Calculated properties

DFT (r2SCAN) predicts that pyroxene CaMnGe2O6 has a largest atom-resolved magnetic moment of 4.16 μB, a μ0M of 0.00 T and a ferromagnetic stabilization energy relative to the lowest competing magnetic order of -14 meV per magnetic atom. In the lab, CaMnGe2O6 (C2/c) shows an ordered moment of 4.1 μB (for Mn, 1.4 K). r²SCAN+rVV10 gives monoclinic Co2TcTe4 (cobalt technetium telluride) (C2/m) a largest atom-resolved magnetic moment of 1.57 μB, a μ0M of 0.00 T, an abs((N_↑ − N_↓)/(N_↑ + N_↓)) at EF of 0.00 % and a ferromagnetic stabilization energy relative to the lowest competing magnetic order of -65 meV per magnetic atom. DFT (r2SCAN) predicts that triclinic Ag24RhSb7O32 (P1) (remark: the magnetic order is undecided) has a largest atom-resolved magnetic moment of 0.66 μB, a μ0M of 0.03 T and a ferromagnetic stabilization energy relative to the lowest competing magnetic order of 0.0 meV per magnetic atom. DFT (r2SCAN) gives orthorhombic BaCr2O4 (barium chromium oxide) (Pmmn) a largest atom-resolved magnetic moment of 2.38 μB, a μ0M of 0.00 T and a ferromagnetic stabilization energy relative to the lowest competing magnetic order of -36 meV per magnetic atom. r²SCAN+rVV10 gives monoclinic CoSbTe (P2/m) a largest atom-resolved magnetic moment of 0.53 μB, a μ0M of 0.04 T, an abs((N_↑ − N_↓)/(N_↑ + N_↓)) at EF of 48 % and a ferromagnetic stabilization energy relative to the lowest competing magnetic order of 9 meV per magnetic atom. DFT (r2SCAN) gives Tm3UPt12 (P4/mmm) (remark: 4f moments left out; the magnetic order is undecided) a largest atom-resolved magnetic moment of 1.57 μB, a μ0M of 0.07 T, an abs((N_↑ − N_↓)/(N_↑ + N_↓)) at EF of 24 % and a ferromagnetic stabilization energy relative to the lowest competing magnetic order of 1 meV per magnetic atom. DFT (r2SCAN) predicts that orthorhombic Gd2ZrO5 (gadolinium zirconium oxide) (Pnma) (remark: the magnetic order is undecided) has a largest atom-resolved magnetic moment of 6.84 μB, a μ0M of 0.00 T and a ferromagnetic stabilization energy relative to the lowest competing magnetic order of -2 meV per magnetic atom. r²SCAN+rVV10 predicts that monoclinic BiVSb14Te24 (Cm) (remark: the magnetic order is undecided) has a largest atom-resolved magnetic moment of 2.37 μB, a μ0M of 0.02 T, an abs((N_↑ − N_↓)/(N_↑ + N_↓)) at EF of 70 % and a ferromagnetic stabilization energy relative to the lowest competing magnetic order of 3 meV per magnetic atom.